First-principles data

SrAuSi3 (I4mm) was studied in HSEsol, where its cell volume per atom equals 18.9 Å³ per atom.
CeIn₅Rh (P4/mmm, No. 123) was studied in r2SCAN+rVV10, where its B_0 equals 78 GPa. In the lab, it shows a bulk modulus of 78.4 GPa (tetragonal HoCoGa5 type, powder, 295 K, high-pressure x-ray diffraction).
CdS₄Sc₂ thiospinel was studied in GGA-PBE, where its heat of formation equals -1.58 eV per atom.
CaTi2O4-type magnesium chromite was studied in r2SCAN0, where its isotropic shear modulus equals 115 GPa, its polycrystalline elastic modulus E equals 293 GPa, its Poisson coefficient ν in the isotropic approximation equals 0.276, its elastic tensor component C11 equals 449 GPa, its elastic tensor component C12 equals 119 GPa and its elastic tensor component C13 equals 75.7 GPa.